Sr5Au2O8 (space group I4/mmm)
functional: r2SCAN
density: 7.07 g/cm³
E_compound − E_competing phases: -32 meV per atom
cohesive energy of the solid: 4.77 eV atom⁻¹

Cu7TiV8O32 (space group P1)
functional: r2SCAN+U+rVV10
density: 4.58 g/cm³
E_compound − E_competing phases: 113 meV per atom

BaY2NiO5 (space group Immm)
functional: r2SCAN+U
V/N: 13.7 Å³ per atom
measured: volume = 13.65 Å³/atom (diffraction)

RbU3O9 (space group P6/mmm)
functional: r2SCAN
V/N: 17.9 Å³ per atom

Pb2Ti3O8 (space group C2/m)
functional: r2SCAN+rVV10
self-trapped electron level depth: 0.97 eV
energy gain on self-trapping of an excess electron: 0.34 eV
self-trapping energy E_ST of an electron polaron on a metal or metalloid atom: 0.34 eV

Sr3Ag2In3 (space group Cmcm), (010)-oriented surface
functional: r2SCAN
surface energy γ: 0.49 J/m2

Ca2Zn6Al (space group P-3m1)
functional: r2SCAN+rVV10
density: 5.06 g/cm³
E_compound − E_competing phases: 45 meV per atom
cohesive energy of the solid: 2.28 eV atom⁻¹
total DOS at the Fermi energy: 0.37 per eV per atom

Ba3La4O9 (space group R3)
functional: HSE06
calculated band-gap energy: 4.40 eV

Y7GaCr8Te8O48 (space group P-1)
functional: r2SCAN+U
G-modulus: 78 GPa
modulus of elasticity: 203 GPa

Ca3Te2Se (space group P-3m1)
functional: r2SCAN+rVV10
elongation of the Wulff polyhedron: 1
flatness of the crystal's equilibrium form: 1
area fraction of the dominant facet family in the Wulff shape: 100 %
weighted surface energy of the Wulff shape: 0.47 J/m2
formation energy of a 5-nanometer particle: -1.914 eV atom⁻¹
Wulff shape sphericity Ψ: 0.81

Cs2SeS (space group P2_1/c)
functional: r2SCAN
G-modulus: 4 GPa
modulus of elasticity: 10 GPa

Ba3GaAs3 (space group Cmce)
functional: r2SCAN+rVV10
calculated band-gap energy: 0.77 eV